Calculated properties

formula  space group  system  method  remark  result  experiment
K2CdGeS4  I-4, tetragonal  -  DFT-LDA  -  lowest optical phonon at the zone centre (negative if imaginary) 57.78 cm⁻¹  -
Al3InS6  Cm  +3% biaxial strain in the (001) plane  r2SCAN meta-GGA  -  energy relative to the unstrained cell 10.72 meV/atom; mean in-plane stress, positive in tension 2.138 GPa  -
K2SeI4  I4/mmm, tetragonal  strained +1.12% in shear between [001] and [110]  DFT (PBEsol)  -  energy relative to the unstrained cell 0.065 meV/atom; shear stress 0.045 GPa  -
Y4Ga2Al  R-3m, rhombohedral  with the lattice vectors of Ca4Ga2Al  HSE06 hybrid DFT  -  density of states within about 0.2 eV of the Fermi level 0.800 states/eV per atom  -
MgRuCuSn  F-43m, cubic  -  rev-vdW-DF2  -  lowest optical phonon at the zone centre (negative if imaginary) 114.2 cm⁻¹  -
ordered BeCd0.5Hg0.5Se2  I-4, tetragonal  -  MACE-MPA-0+D3(BJ) (machine-learned potential)  -  bulk modulus 64 GPa  -
RuPdP  P4/nmm  -  DFT (PBEsol)  -  lowest optical phonon at the zone centre (negative if imaginary) 27.89 cm⁻¹  -
TiCo3  R-3m, rhombohedral  -  r2SCAN meta-GGA  doubtful  lattice constant a 5.072 Å; lattice constant c 6.211 Å; density 8.088 g/cm³; mean distance to the nearest neighbour 2.536 Å; mean distance from Ti to its 12 nearest neighbours 2.536 Å  -
η-AuSn4  Ccce, orthorhombic  -  r2SCAN meta-GGA  -  lattice constant a 6.490 Å; lattice constant b 12.03 Å; lattice constant c 6.534 Å; density 8.748 g/cm³; mean distance to the nearest neighbour 2.891 Å; shortest distance from Sn to its first shell of neighbours 2.891 Å  a = 6.516 Å (298 K, Bond X-ray diffractometry, on the paper's own axes); AuSn4 (η, PtSn4 type, Aea2): density = 9.2 g/cm³
Zr2CoAs4  P-4m2  -  r2SCAN meta-GGA  -  calculated band gap 0.00 eV  -
Mg3IrNi2In3  P-62m, hexagonal  -  MACE-MPA-0 (machine-learned potential)  -  bulk modulus 76 GPa  -
VPd2Pt  P4/mmm  -  HSE06 hybrid DFT  -  transverse speed of sound in a polycrystal 2.600 km/s; elastic Debye temperature 352.6 K  -